First-principles data

Within HISS, ZrTiAu (Imma) (on the lattice of ZrTiIr) is found to have a density of states within about 0.2 eV of the Fermi energy of 1.059 states/eV per atom.
Within r²SCAN+D3(BJ), GeTeI (P-1) is found to have an atomic volume of 36.8 Å^3/atom.
Within r²SCAN, Na4BaAs2 (R-3m) is found to have an E_f of -0.77 eV/atom.
Within DFT-LDA, Au5Ag (Cmmm) is found to have a calculated band gap Eg of 0.00 eV.
hexagonal iron monogermanide (P6/mmm) was studied in r²SCAN, where its total magnetic moment per atom equals 1.14 μ_B/atom. Experiment gives FeGe (cubic B20, P213) a saturation moment per atom of 0.5 μB.
Within PET-MAD-S 1.6 (machine-learned potential), Sn2Y2Cu2As3P (Cm) is found to have an E_f of -0.70 eV/atom.
Within r²SCAN+SOC, PtRh2Cd (Cmmm) is found to have an atomic volume of 15.2 Å^3/atom.
Cu2HgIn2Se5 (Cm) was studied in HSE, where its atomic volume equals 25.7 Å^3/atom.